Calculated properties

Ra2PbPoO6 (C2/m, monoclinic) / HSE06 / cell volume per atom 16.7 Å³ per atom
Rb3Cr4O12 (R3, rhombohedral) / r2SCAN+U / ΔHf -1.94 eV atom⁻¹
BaIn2 (Imma, orthorhombic) / r2SCAN / net spin moment 0.00 Bohr magnetons per atom
Li4Cr3Mo5O16 (Cm, monoclinic) / r2SCAN+U / net spin moment 0.57 Bohr magnetons per atom
KNaPt3Cu (R3m, rhombohedral) / r2SCAN / cell volume per atom 18.0 Å³ per atom
KNaCdTe2 (P3m1, trigonal) / HSEsol / calculated bandgap 1.38 eV
Li2Mn3CuP3 (Pmmn) / r2SCAN / calculated bandgap 0.43 eV
CuSi2O5 (Cmc21) / r2SCAN+rVV10 / ρ_calc 3.21 g/cm3 / cohesive energy per atom 5.93 eV atom⁻¹
sulvanite-type Cu3NbS4 (P-43m) / HSE06 / cell volume per atom 21.5 Å³ per atom; vs experiment: volume 20.80 Å³/atom (294 K, diffraction)
TlPb2BiO4 (P4/nmm, tetragonal) / r2SCAN+rVV10 / cell volume per atom 26.4 Å³ per atom
Li2FeS2 (P2/m, monoclinic) / PBE / ρ_calc 2.76 g/cm3 / energy above the convex hull of competing phases 106 meV per atom / cohesive energy per atom 3.77 eV atom⁻¹
KLaSiS4 (P21, monoclinic) / HSEsol / net spin moment 0.00 Bohr magnetons per atom
Na3LiSn2O6 (C2/m, monoclinic) / r2SCANh / calculated minimum vertical gap between the valence and conduction bands 4.67 eV / calculated band gap including spin-orbit coupling 4.56 eV / ρ_calc 4.98 g/cm3 / energy above the convex hull of competing phases -8 meV per atom
YScSe3 (Pnma) / r2SCAN+rVV10 / ρ_calc 5.14 g/cm3 / energy above the convex hull of competing phases 6 meV per atom / cohesive energy per atom 5.41 eV atom⁻¹
Cs2GaMoF6 (Fm-3m, cubic) / r2SCAN+U / ρ_calc 4.70 g/cm3 / energy above the convex hull of competing phases 112 meV per atom
Rb6K3Rh2O9 (P1, triclinic) / r2SCAN / cell volume per atom 20.4 Å³ per atom
Ba2CrRuO6 (Fm-3m, cubic) / r2SCAN / ΔHf -2.38 eV atom⁻¹
LaZn2Ga2 (I4/mmm, tetragonal) / r2SCAN / net spin moment 0.00 Bohr magnetons per atom
Ba7Ir6O19 (C2/m) / a test of r2SCAN's magnetic order (no splitting calculated) / average altermagnetic spin splitting (HSE06) 0.000 eV
K2AgCuF6 (I4/mmm) / r2SCAN / cell volume per atom 14.6 Å³ per atom
Cs2AgAu (Amm2, orthorhombic) / PBE / cell volume per atom 44.1 Å³ per atom
Sc2MnFeSi2 (Pmc21, orthorhombic) / r2SCAN / ΔHf -0.64 eV atom⁻¹
Ag2ZnGeTe4 (I-4, tetragonal) / r2SCAN+rVV10 / calculated bandgap 0.43 eV
MgCr2O7 (C2) / r2SCAN+U / ρ_calc 2.89 g/cm3 / energy above the convex hull of competing phases 16 meV per atom